PBE+D3 predicts that neutral interstitial oxygen in ordered Sn0.75Ge0.25O2 (space group Immm) (24 atoms per supercell) has a calculated widest gap near the Fermi level of 0.451 eV and a calculated gap between filled and empty levels of 0.451 eV.
HSE06@PBE gives a substitutional fluorine impurity at the oxygen site (site 5 of 5) in Y2GeSiO7 (space group Cm) (site fraction 1/21) a calculated widest gap near the Fermi level of 3.628 eV, a calculated gap between filled and empty levels of 1.425 eV, a net spin moment of the cell of 1 μB and a largest spin moment on one atom of 0.161 μB.
PBEsol+D3(BJ) predicts that a substitutional tin impurity at the antimony site in ordered AlAs0.5Sb0.5 (space group P-4m2) (doped with 12.5% tin) has a calculated widest gap near the Fermi level of 0.444 eV and a calculated gap between filled and empty levels of 0.000 eV.
revPBE+D3(BJ) gives a neutral Sn-on-Si antisite (site 1 of 2) in Sn3GeSi2N8 (space group Pm) (28-atom cell) (remark: doubtful) a calculated widest gap near the Fermi level of 1.126 eV.
HSE06+D3(BJ) predicts that ordered InP0.6As0.4 (space group Cm) has a calculated widest gap near the Fermi level of 1.066 eV and a calculated gap between filled and empty levels of 1.066 eV. Experiment gives InP0.6As0.4 (alloy, F-43m) a band gap of 0.93 eV (film, 4 K, photoluminescence).
GGA-PBE gives a neutral N vacancy (site 3 of 3) in AlSc4N5 (space group R-3m) (40-atom cell) a calculated widest gap near the Fermi level of 0.262 eV and a calculated gap between filled and empty levels of 0.000 eV.
LAK gives a neutral silver monovacancy in BaAgAs (space group P63/mmc) (24 atoms per supercell) a calculated widest gap near the Fermi level of 0.610 eV and a calculated gap between filled and empty levels of 0.000 eV.
GGA-PBE gives a neutral interstitial hydrogen atom in ordered Mg0.5Zn0.5O (space group Pmc21) (32 atoms per supercell) a calculated widest gap near the Fermi level of 1.918 eV and a calculated gap between filled and empty levels of 0.000 eV. As measured, Mg0.5Zn0.5O (alloy, P63mc) has a band gap of 4.5 eV (film).
GGA-PBEsol gives Cs3TaO8 (space group I-42m) a calculated widest gap near the Fermi level of 3.195 eV and a calculated gap between filled and empty levels of 3.195 eV.
HSE06@PBE predicts that antimony at a substitutional site in sulphur (space group P3221) (site fraction 1/27) (remark: doubtful) has a calculated widest gap near the Fermi level of 1.540 eV. As measured, undoped S (Fddd) has a band gap of 2.5 eV.
PBE+D3(BJ) predicts that a neutral silicon monovacancy in willemite-II silicon nitride (space group I-43d) (28 atoms per supercell) has a calculated widest gap near the Fermi level of 3.220 eV and a calculated gap between filled and empty levels of 0.000 eV. Measurements on undoped Si3N4 (amorphous) find a band gap of 5.0 eV (approximate value).
GGA-PBE predicts that a neutral Ti vacancy in tetragonal PbTiO3 (space group P4mm) (30-atom cell) has a calculated widest gap near the Fermi level of 1.453 eV and a calculated gap between filled and empty levels of 0.000 eV.